{"formula": "Cu3Si", "sg": "No. 194", "xc": "DFT-r2SCAN", "rigidity modulus [GPa]": 64, "E [GPa]": 169}
{"formula": "O7Sc2Ti2", "sg": "No. 227", "xc": "r2SCAN+D4", "rigidity modulus [GPa]": 109, "E [GPa]": 280}
{"formula": "CdS4Sc2", "sg": "No. 227", "xc": "r2SCAN+rVV10", "rigidity modulus [GPa]": 26, "E [GPa]": 70}
{"formula": "InSTe", "sg": "No. 14", "xc": "r2SCAN+rVV10", "rigidity modulus [GPa]": 16, "E [GPa]": 41}
{"formula": "SrRh2Ga2", "sg": "Fddd", "xc": "DFT-r2SCAN", "rigidity modulus [GPa]": 34, "E [GPa]": 89}
{"formula": "BaIn3Zn", "sg": "No. 107", "xc": "DFT-r2SCAN", "rigidity modulus [GPa]": 25, "E [GPa]": 63}
{"formula": "B6Bi4O15", "sg": "No. 15", "xc": "DFT-r2SCAN", "rigidity modulus [GPa]": 66, "E [GPa]": 170}
{"formula": "BaCaPb", "sg": "No. 62", "xc": "r2SCAN+rVV10", "rigidity modulus [GPa]": 19, "E [GPa]": 47}
{"formula": "Au2Co13", "sg": "No. 2", "xc": "DFT-r2SCAN", "rigidity modulus [GPa]": 69, "E [GPa]": 185}
{"formula": "Cl7CsMo3", "sg": "No. 163", "xc": "r2SCAN+U+rVV10", "rigidity modulus [GPa]": 7, "E [GPa]": 19}
{"formula": "In2Li2S6Si", "sg": "No. 9", "xc": "r2SCAN+rVV10", "rigidity modulus [GPa]": 20, "E [GPa]": 49}
{"formula": "BaIn2O4", "sg": "Pnma", "xc": "DFT-r2SCAN", "rigidity modulus [GPa]": 63, "E [GPa]": 165}
{"formula": "F48Ir7Mg8Zn", "sg": "No. 148", "xc": "DFT-r2SCAN", "rigidity modulus [GPa]": 26, "E [GPa]": 61}
{"formula": "SSeSr2", "sg": "No. 166", "xc": "r2SCAN+rVV10", "rigidity modulus [GPa]": 33, "E [GPa]": 82}
{"formula": "Al7Mg2", "sg": "No. 162", "xc": "DFT-PBEsol", "rigidity modulus [GPa]": 30, "E [GPa]": 79}
{"formula": "Al2BGdOs2", "sg": "No. 123", "xc": "DFT-r2SCAN", "rigidity modulus [GPa]": 107, "E [GPa]": 265}
{"formula": "Cu2GeSe4Sr", "sg": "No. 40", "xc": "r2SCAN+rVV10", "rigidity modulus [GPa]": 26, "E [GPa]": 67}
{"formula": "gray antimony (Sb)", "xc": "DFT-r2SCAN", "rigidity modulus [GPa]": 25, "E [GPa]": 59, "observed": "shear modulus 20 GPa (trigonal), Young's modulus 77.9 GPa (as-cast)"}
{"formula": "GdTe6Th", "sg": "No. 38", "xc": "DFT-r2SCAN", "rigidity modulus [GPa]": 18, "E [GPa]": 47}
{"formula": "ErO9V3", "sg": "No. 15", "xc": "r2SCAN+U", "rigidity modulus [GPa]": 18, "E [GPa]": 46}
{"formula": "TaCd7Zn8Sn16Sb32", "sg": "P-4", "xc": "r2SCAN+rVV10", "rigidity modulus [GPa]": 21, "E [GPa]": 54}
{"formula": "AgMnO4V", "sg": "No. 62", "xc": "r2SCAN+U", "rigidity modulus [GPa]": 35, "E [GPa]": 95}
{"formula": "AlCo2Fe2", "sg": "No. 166", "xc": "DFT-r2SCAN", "rigidity modulus [GPa]": 106, "E [GPa]": 265}
{"formula": "cubic O3Y2", "sg": "No. 206", "xc": "r2SCAN+U", "rigidity modulus [GPa]": 66, "E [GPa]": 173, "observed": "shear modulus 66.3 GPa (single crystal, 295 K, Brillouin spectroscopy), Young's modulus 176 GPa (polycrystal, compiled measured moduli)"}
{"formula": "AgAlGeSe4", "sg": "No. 82", "xc": "r2SCAN+rVV10", "rigidity modulus [GPa]": 19, "E [GPa]": 49}
{"formula": "Hf3BeN", "sg": "Cmcm", "xc": "DFT-r2SCAN", "rigidity modulus [GPa]": 107, "E [GPa]": 263}
{"formula": "Fe7Mn6", "sg": "No. 139", "xc": "DFT-r2SCAN", "rigidity modulus [GPa]": 59, "E [GPa]": 150}
{"formula": "antiperovskite La3AlN", "sg": "Pm-3m", "xc": "r2SCAN+rVV10", "rigidity modulus [GPa]": 47, "E [GPa]": 115}
{"formula": "Lu2MgTe4", "sg": "No. 227", "xc": "r2SCAN+rVV10", "rigidity modulus [GPa]": 16, "E [GPa]": 43}
{"formula": "alpha-Cd3O6Te", "xc": "r2SCAN+rVV10", "rigidity modulus [GPa]": 54, "E [GPa]": 145}
{"formula": "HfTa3N6", "sg": "Ia-3", "xc": "DFT-r2SCAN", "rigidity modulus [GPa]": 112, "E [GPa]": 297}
{"formula": "LuO4W", "sg": "No. 13", "xc": "DFT-r2SCAN", "rigidity modulus [GPa]": 69, "E [GPa]": 183}